Formula, Case, Functional, Remark, Result, measured
alpha-quartz silicon dioxide, pressurized to 1.5 GPa, DFT (PBEsol), without LO-TO splitting, highest phonon wavenumber at q = 0 (without LO–TO splitting) 1133 1/cm, "SiO2 (P3221) at ambient pressure: highest zone-centre phonon = 1157 cm⁻¹ (1.5 K, infrared reflectivity fit)"
B2 YZn, -, DFT (r2SCAN), -, volume 22.6 A^3/atom, volume = 22.90 Å³/atom (diffraction)